Benchmark for CeMnNi4 (F-43m)

Net moment. Calculations give 0.837 μB/atom with r²SCAN. Experiment gives 0.823 μB/atom (at 2 K, by magnetisation measurements) and 0.8233 μB (saturation moment per atom, cubic MgCu4Sn-type, 2 K, magnetization).

Lattice constant a. Calculations give 6.845 Å with GGA-PBEsol. In the lab it is 6.988 Å (cubic MgCu4Sn-type, 300 K, X-ray powder diffraction).